Q: What does r2SCAN give for zinc-blende Sn₀.₅Ge₀.₅ (at 3 GPa)?
A: The volume is 27.4 Å³ per atom.

Q: What does MACE-MPA-0 (machine-learned potential) give for tetragonal Pb₃HfZrO₇ (space group I4mm, No. 107)?
A: The lowest optical phonon at the zone centre (negative if imaginary) is -94.42 cm⁻¹.

Task: estimate the PBE result for Fe2Pt3Ni3 (space group Cmmm) (-3% uniaxial strain along [010]).
Answer: longest distance from Pt to its first shell of neighbours 2.718 Å and mean transverse strain 1.183 %

Task: estimate the HSE06@PBE result for monoclinic In₃GaAl₂N₆ (space group Cm, No. 8) (-3% [100] uniaxial strain).
Answer: calculated smallest direct gap 1.737 eV

Task: estimate the LDA result for monoclinic ordered Sc₀.₇₅Al₀.₂₅N (space group C2/m, No. 12) (-2.4% equibiaxial strain in (001)).
Answer: calculated band gap 0.00 eV

Q: What does LAK give for rhombohedral ordered Na₀.₅Li₀.₅Cl (space group R3̄m, No. 166)?
A: The formation energy is -2.14 eV per atom.

Q: What does HSE06@PBE give for monoclinic Ge₂Sb₂Se₂Te₃ (space group Cm, No. 8)?
A: The calculated smallest direct gap is 0.504 eV.

Experiment gives unstrained K2NaAlF6 (Fm-3m) a volume of 13.36 Å³/atom (diffraction).
Q: What does PBE give for elpasolite dipotassium sodium hexafluoroaluminate (-0.75% equibiaxial strain in (111))?
A: The volume is 13.9 Å³ per atom.